Task: estimate the HISS result for trigonal Sr6IrO (space group #162) (uniaxial [0001] strain of +0.8%).
Answer: calculated energy gap 0.0 eV

Q: What does HLE17 give for Ga2AlAs3 (space group Cm)?
A: The calculated energy gap is 0.9 eV.

Q: What does PBEsol+SOC give for tetragonal NpGa3 (space group #123) (uniaxial [110] strain of +0.75%) (remark: not the ground state)?
A: The calculated energy gap is 0.0 eV.

Q: What does HSE06 give for tetragonal CoNiGa2 (space group #123) (P4/mmm chemical order, 11% hetero-pairs)?
A: The calculated energy gap is 0.0 eV.

Q: What does r2SCAN+D3(BJ) give for C2H4N4 (space group P21/c)?
A: The calculated energy gap is 5.3 eV.

Q: What does LDA give for orthorhombic Hg2Mg2STe3 (space group #47)?
A: The calculated energy gap is 0.0 eV.

Task: estimate the PBEsol result for orthorhombic Ti6MoCu (space group #47) (remark: doubtful: it relaxed to a cell whose proportions differ from the given one's by over 8%).
Answer: calculated energy gap 0.0 eV

Q: What does SCC-DFTB+LJ (tight binding) give for rhombohedral graphite (carbon) (space group #166) (uniaxial [0001] strain of +1%)?
A: The calculated energy gap is 0.0 eV.
When unstrained C (phase not stated) is measured, the band gap is 5.5 eV (indirect).

Q: What does HSE06 give for B1 yttrium nitride ((110) biaxial strain, ε = +0.8%)?
A: The calculated energy gap is 1.1 eV.
When unstrained YN (Fm-3m) is measured, the band gap is 1.5 eV.

Task: estimate the r2SCAN result for monoclinic zirconia (space group #14) (uniaxial [001] strain of -4.5%).
Answer: calculated energy gap 4.5 eV
Experimentally, unstrained ZrO2 (P21/c) has a band gap of 5.5 eV.

Task: estimate the HSE06 result for orthorhombic BaTiSb2 (space group #63).
Answer: calculated energy gap 0.0 eV

Q: What does r2SCAN+D4+SOC give for cubic xenon (space group #225) (relaxed from fcc)?
A: The calculated energy gap is 6.5 eV.
Experimentally, Xe (solid) has a band gap of 9.3 eV (solid, at zero pressure).

Task: estimate the mBJ result for rhombohedral Sr3Nb2O8 (space group #166).
Answer: calculated energy gap 5.6 eV

Q: What does r2SCAN give for Cr3GaHfSe8 (space group R3m) (spins parallel)?
A: The calculated energy gap is 0.2 eV.

Task: estimate the HSEsol result for orthorhombic RuPtNi4Si6 (space group #25).
Answer: calculated energy gap 0.0 eV

Q: What does r2SCAN give for orthorhombic Hf8Co3Cu (space group #21)?
A: The calculated energy gap is 0.0 eV.

Task: estimate the DD-PBE0 result for tetragonal LuSbO4 (space group #141).
Answer: calculated energy gap 4.8 eV

Task: estimate the r2SCAN result for trigonal BaCaAg2As2 (space group #164).
Answer: calculated energy gap 0.3 eV

Task: estimate the HISS result for MnB (space group Cmcm).
Answer: calculated energy gap 0.0 eV
As measured, MnB (Pnma) has a band gap of 0 eV (a metal, no gap).

Q: What does DD-RSH-CAM give for rhombohedral IGZO (space group #160)?
A: The calculated energy gap is 4.3 eV.
In experiments on InGaZnO4 (phase not stated), the band gap is 3.4 eV.

Task: estimate the r2SCANh result for monoclinic AlGaO3 (space group #15) (with the lattice vectors of ScGaO3).
Answer: calculated energy gap 3.3 eV
In experiments on AlGaO3 (alloy, R-3c), the band gap is 6.45 eV (film, XPS energy-loss onset).

Task: estimate the HSE06 result for rhombohedral ordered AlP0.5As0.5 (space group #166).
Answer: calculated energy gap 0.9 eV

Task: estimate the OFR2 result for rhombohedral As4Te3 (space group #166) ((0001) biaxial strain, ε = -1.6%).
Answer: calculated energy gap 0.0 eV

Q: What does evGW0@PBEsol give for orthorhombic B8P6SbAs (space group #38) (uniaxial [001] strain of -2.4%)?
A: The calculated energy gap is 1.2 eV.